Calculated properties

| crystal | space group | case | theory | remark | result | expt. |
|---|---|---|---|---|---|---|
| LiZrPdGa | F4̄3m | - | PBEsol+SOC | - | hole mass (harmonic mean over directions) 0.739 m_e | - |
| Cu₂HgSnSeS₂Te | Cm | - | DFT (PBEsol) | - | bulk modulus 64 GPa | - |
| LuOsH₆ | R3̄m | - | HISS | - | net magnetic moment 0.12 μB/atom | - |
| NbZn₆Sn | P4/mmm | - | optB88-vdW | - | formation energy 0.03 eV/atom | - |
| Ca₂HgZnSe₄ | R3m | - | evGW0@r2SCAN | - | calculated band gap 1.58 eV | - |
| Hf₂GeS₄Se₂ | Cm | lattice parameters set to Hf₂ZrS₄Se₂ values | r2SCAN+D3(BJ) | - | mean distance to the nearest neighbour 2.414 Å; mean distance from the Ge site to its 6 nearest neighbours 2.551 Å | - |
| TlNa2CuO2 | I4mm | - | DFT (PBEsol) | - | lowest optical phonon at the zone centre (negative if imaginary) 25.50 cm⁻¹ | - |
| LaAg₂Al₂ | I4/mmm | (110) in-plane biaxial strain of +1.5%, no out-of-plane cell relaxation | DFT (PBEsol) | - | calculated band gap 0.00 eV | - |
| BaAu₃Ga₂ | P6/mmm | - | DFT (r2SCAN) | without LO-TO splitting | highest zone-center phonon frequency 169 cm-1 | - |
| Nb5Co | P4/mmm | - | DFT (r2SCAN) | - | volume 16.7 Å³/atom | - |
| ZnCdTe₂ | Pmc2₁ | - | DFT (r2SCAN) | - | volume 31.8 Å³/atom | - |
| SrPt₆B₂ | P6/mmm | - | optB86b-vdW | - | calculated band gap 0.00 eV | - |
| MgRhCuSn | F4̄3m | - | hybrid DFT (HSE06) | - | bulk modulus 125 GPa | - |
| monoclinic RuP₄ | - | - | DFT (PBEsol) | - | calculated band gap 0.65 eV | band gap 0.38 eV (r, CdP4 type, powder, 300 to 500 K, thermal gap, twice the resistivity activation energy, resistivity vs temperature) |
| CdHgZn₄Se₂Te₄ | C2 | - | DFT (PBEsol) | - | volume 28.0 Å³/atom | - |
| Ir₃Au | R3̄m | - | DFT (LDA) | - | density of states within about 0.2 eV of the Fermi level 0.887 states/eV per atom; mean Fermi velocity 5.402 10⁵ m/s | - |
| ilmenite-type ZnSnO3 | R-3 | - | DFT (r2SCAN) | - | density 6.763 g/cm³; mean distance to the nearest neighbour 2.030 Å; lattice constant a 5.299 Å; mean distance from the Sn site to its 6 nearest neighbours 2.078 Å | a = 5.284, c = 14.091 Å (powder, X-ray diffraction) |
| Cu₃In₂Ge | P6/mmm | - | MACE-MPA-0 (machine-learned potential) | - | elastic constant C44 20.33 GPa; Poisson's ratio (Hill average) 0.359; longitudinal speed of sound in a polycrystal 3.819 km/s; transverse speed of sound in a polycrystal 1.791 km/s; elastic Debye temperature 227.7 K | - |
| LaAgZnIn | F-43m | - | DFT (PBEsol) | - | density of states within about 0.2 eV of the Fermi level 0.410 states/eV per atom; mean Fermi velocity 7.548 10⁵ m/s; shear modulus (Hill average) 27.34 GPa; Young's modulus (Hill average) 72.82 GPa; elastic constant C11 105.2 GPa; elastic constant C12 55.80 GPa | - |
| antiperovskite Ca₃SnO | Pm3̄m | - | DFT (PBEsol) | without LO-TO splitting | highest zone-center phonon frequency 297 cm-1 | - |
| HfTiNbCu | P4mm | - | DFT (PBEsol) | without LO-TO splitting | highest zone-center phonon frequency 245 cm-1 | - |
| ZrTiN₂ | P3̄m1 | - | hybrid DFT (HSE06) | - | formation energy -1.70 eV/atom | - |
| IrCu3 | P63/mmc | - | LAK | - | density of states within about 0.2 eV of the Fermi level 0.908 states/eV per atom | - |
| TiNb2Ru2N5 | P3m1 | - | DFT (PBEsol) | - | density of states within about 0.2 eV of the Fermi level 0.651 states/eV per atom | - |
| Sn6SiGe3 | R3m | - | DFT (r2SCAN) | - | highest zone-centre vibration of the computed cell 355.5 cm⁻¹; energy of mixing from Sn3Ge2 and Sn3Si2 in the R3m structure -0.625 meV/atom | - |
| NaLa₂RbTe₄ | P2/m | - | DFT (PBEsol) | - | bulk modulus 27 GPa | - |
| L10 AuCu | P4/mmm | uniaxially strained by -2.4% along [001], zero transverse strain | DFT (r2SCAN) | doubtful: the k-mesh, or the interpolation on it, may be too coarse | longest distance from Cu to its first shell of neighbours 2.808 Å | - |
| LaFClI | R3m | - | rVV10 | doubtful | mean electron effective mass 3.86 m_e | - |
| V₂S₅ | P2₁/m | - | PET-MAD-S 1.6+D3(BJ) (machine-learned potential) | - | formation energy -0.71 eV/atom | - |
| In3P2 | R-3m | on the lattice of In3As2 | DFT (r2SCAN) | - | lowest optical phonon at the zone centre (negative if imaginary) 50.51 cm⁻¹ | - |
| Ta₂CoAl₃ | R3̄m | -0.5% uniaxial strain parallel to [112̄0] | TM | - | density of states within about 0.2 eV of the Fermi level 0.776 states/eV per atom; energy relative to the unstrained cell 0.344 meV/atom; uniaxial stress, positive in tension -1.504 GPa | - |
| tau-MnAl | P4/mmm | -0.8% biaxial strain in the (110) plane | r2SCAN+SOC | - | net magnetic moment 1.34 μB/atom | - |